Computed values

We ran PBEsol on Cu4CdZnSn2S8 in P-42m (+1% biaxial strain in the (001) plane) and found that its a is 5.506 Å, its cell length c is 10.68 Å, its density is 4.749 g/cm3, its avg. NN distance r$_{NN}$ is 2.324 Å, its shortest Sn nearest-neighbour distance is 2.449 Å and its longest center-to-vertex distance in the Sn coordination polyhedron is 2.451 Å.
We ran PBE+U on KMnCu2F7 in C2/m and found that its a is 11.28 Å, its b lattice parameter is 7.422 Å, its cell length c is 3.943 Å and its interaxial angle β in the conventional cell is 100.1 °.
When Ni$_{2}$PdCo$_{2}$Fe$_{5}$ in P4/mmm, No. 123 (+1.5% uniaxial strain along [001]) is calculated with PBE, the a is 2.956 Å, the cell length c is 13.76 Å, the density is 8.578 g/cm3, the avg. NN distance r$_{NN}$ is 2.479 Å, the shortest Ni nearest-neighbour distance is 2.459 Å and the longest center-to-vertex distance in the Ni coordination polyhedron is 2.663 Å.
We ran PBE+D3(BJ) on CuP$_{2}$SbSe$_{6}$ in P-31c, No. 163 (+1.6% biaxial strain in the (11-20) plane) and found that its a is 6.532 Å, its cell length c is 13.09 Å, its density is 5.019 g/cm3, its avg. NN distance r$_{NN}$ is 2.323 Å, its shortest Se nearest-neighbour distance is 2.214 Å and its longest center-to-vertex distance in the Se coordination polyhedron is 2.219 Å.
We ran PBE on SnPb$_{4}$SeTe$_{4}$ in Imm2, No. 44 (+2.4% uniaxial strain along [001]) and found that its a is 4.528 Å, its b lattice parameter is 6.470 Å, its cell length c is 23.50 Å, its density is 7.414 g/cm3, its avg. NN distance r$_{NN}$ is 3.123 Å and its shortest Sn nearest-neighbour distance is 3.113 Å.
We ran PBE+U on Ni$_{2}$Sc$_{2}$Sr$_{4}$O$_{9}$ in Fmmm, No. 69 and found that its a is 8.114 Å, its b lattice parameter is 8.349 Å and its cell length c is 15.37 Å.
We ran PBE on CoZr$_{2}$AsP in P6$_{3}$/mmc, No. 194 and found that its a is 3.959 Å and its cell length c is 12.36 Å.
When Nb$_{2}$TiZrN$_{4}$ in C2/m, No. 12 (+1% uniaxial strain along [100]) is calculated with PBE, the a is 10.50 Å, the b lattice parameter is 3.116 Å, the cell length c is 5.407 Å, the density is 7.245 g/cm3, the avg. NN distance r$_{NN}$ is 2.173 Å and the shortest Ti nearest-neighbour distance is 2.144 Å.
When In2CO in P4/mmm (-1% biaxial strain in the (001) plane) is calculated with PBE, the a is 3.405 Å, the cell length c is 4.684 Å, the density is 7.879 g/cm3, the avg. NN distance r$_{NN}$ is 2.342 Å, the shortest C nearest-neighbour distance is 2.342 Å and the longest center-to-vertex distance in the C coordination polyhedron is 2.407 Å.
We ran PBE on Al$_{3}$Ga$_{3}$AsP$_{5}$ in P1, No. 1 and found that its a is 5.545 Å, its b lattice parameter is 6.786 Å, its cell length c is 7.840 Å, its density is 3.378 g/cm3, its avg. NN distance r$_{NN}$ is 2.389 Å and its shortest P nearest-neighbour distance is 2.380 Å.
We ran PBE on AlAuPt$_{10}$P$_{2}$ in Pmmm, No. 47 (+2.25% biaxial strain in the (001) plane) and found that its a is 3.999 Å, its b lattice parameter is 7.248 Å, its cell length c is 7.654 Å, its density is 16.74 g/cm3, its avg. NN distance r$_{NN}$ is 2.515 Å and its shortest Au nearest-neighbour distance is 2.888 Å.
When orthorhombic-I HfO$_{2}$ in Pbca, No. 61 (+0.8% biaxial strain in the (001) plane) is calculated with PBEsol, the a is 5.176 Å, the b lattice parameter is 5.291 Å, the cell length c is 10.01 Å, the density is 10.20 g/cm3, the avg. NN distance r$_{NN}$ is 2.085 Å and the shortest O nearest-neighbour distance is 2.041 Å. In experiments on HfO2 (Pbca), a = 5.06, b = 10.017, c = 5.228 Å (diffraction, on the paper's own axes). In experiments on unstrained HfO2 (phase not stated), the density is 10.2 g/cm³.
When HfTi$_{2}$SrO$_{6}$ in R32, No. 155 is calculated with PBE, the a is 5.593 Å, the cell length c is 13.23 Å, the density is 6.362 g/cm3 and the avg. NN distance r$_{NN}$ is 2.025 Å.
When NbCrS$_{4}$ in P-6m2, No. 187 (-2.4% biaxial strain in the (0001) plane) is calculated with rVV10 (remark: doubtful), the a is 3.163 Å, the cell length c is 12.25 Å, the density is 4.271 g/cm3, the avg. NN distance r$_{NN}$ is 2.398 Å, the shortest S nearest-neighbour distance is 2.335 Å and the longest center-to-vertex distance in the S coordination polyhedron is 2.461 Å.
When NbMoSe$_{4}$ in P-6m2, No. 187 (+0.8% biaxial strain in the (0001) plane) is calculated with PBE+D3(BJ), the a is 3.376 Å, the cell length c is 12.55 Å, the density is 6.764 g/cm3, the avg. NN distance r$_{NN}$ is 2.566 Å, the shortest Se nearest-neighbour distance is 2.547 Å and the longest center-to-vertex distance in the Se coordination polyhedron is 2.585 Å.
When Co2NiAg in P3m1 (-0.5% uniaxial strain along [0001]) is calculated with PBEsol, the a is 2.578 Å, the cell length c is 16.75 Å, the density is 9.796 g/cm3, the avg. NN distance r$_{NN}$ is 2.465 Å, the shortest Ag nearest-neighbour distance is 2.578 Å and the longest center-to-vertex distance in the Ag coordination polyhedron is 2.734 Å.
When VLiK$_{2}$S$_{4}$ in Fddd, No. 70 (-2% biaxial strain in the (001) plane) is calculated with PBEsol, the a is 5.648 Å, the b lattice parameter is 12.34 Å, the cell length c is 22.25 Å, the density is 2.265 g/cm3, the avg. NN distance r$_{NN}$ is 2.448 Å and the shortest V nearest-neighbour distance is 2.146 Å.
We ran PBEsol on SnZnMgO$_{4}$ in Imma, No. 74 (+1.6% biaxial strain in the (001) plane) and found that its a is 6.179 Å, its b lattice parameter is 6.207 Å, its cell length c is 8.412 Å, its density is 5.608 g/cm3, its avg. NN distance r$_{NN}$ is 2.011 Å and its shortest Zn nearest-neighbour distance is 2.086 Å.
When Cd$_{5}$SeTe$_{4}$ in R3m, No. 160 (+1.6% biaxial strain in the (0001) plane) is calculated with PBEsol, the a is 4.610 Å, the cell length c is 54.74 Å, the density is 5.693 g/cm3, the avg. NN distance r$_{NN}$ is 2.771 Å, the shortest Te nearest-neighbour distance is 2.810 Å and the longest center-to-vertex distance in the Te coordination polyhedron is 2.820 Å.
We ran PBE+U on LiNiHfO4 in Cmcm and found that its a is 5.592 Å, its b lattice parameter is 8.860 Å and its cell length c is 6.374 Å.
When Ti$_{3}$B$_{2}$Si in P6$_{3}$/mmc, No. 194 (-1.6% biaxial strain in the (0001) plane) is calculated with PBE, the a is 3.097 Å, the cell length c is 18.66 Å, the density is 4.142 g/cm3, the avg. NN distance r$_{NN}$ is 2.288 Å, the shortest Si nearest-neighbour distance is 2.707 Å and the longest center-to-vertex distance in the Si coordination polyhedron is 2.707 Å.
We ran PBEsol on NaSi$_{2}$N$_{3}$ in Cmc2$_{1}$, No. 36 (-1.6% uniaxial strain along [010]) and found that its a is 9.535 Å, its b lattice parameter is 5.415 Å, its cell length c is 4.898 Å, its density is 3.183 g/cm3, its avg. NN distance r$_{NN}$ is 1.824 Å and its shortest Si nearest-neighbour distance is 1.683 Å. In experiments on NaSi2N3 (Cmc21), a = 9.468, b = 5.502, c = 4.878 Å (293 K, diffraction, on the paper's own axes).
When Al$_{3}$B$_{5}$N$_{8}$ in Pmm2, No. 25 (at 2 GPa) is calculated with rev-vdW-DF2, the a is 5.435 Å, the b lattice parameter is 6.235 Å, the cell length c is 4.813 Å, the density is 2.515 g/cm3, the avg. NN distance r$_{NN}$ is 1.511 Å and the shortest B nearest-neighbour distance is 1.387 Å.
When SnNiSe in P2$_{1}$3, No. 198 (-1% biaxial strain in the (111) plane) is calculated with PBE, the a is 6.088 Å, the density is 7.550 g/cm3, the avg. NN distance r$_{NN}$ is 2.483 Å, the shortest Ni nearest-neighbour distance is 2.420 Å, the longest center-to-vertex distance in the Ni coordination polyhedron is 2.613 Å and the ε$_{zz}$ (z normal to the (111) plane) is 0.894 %.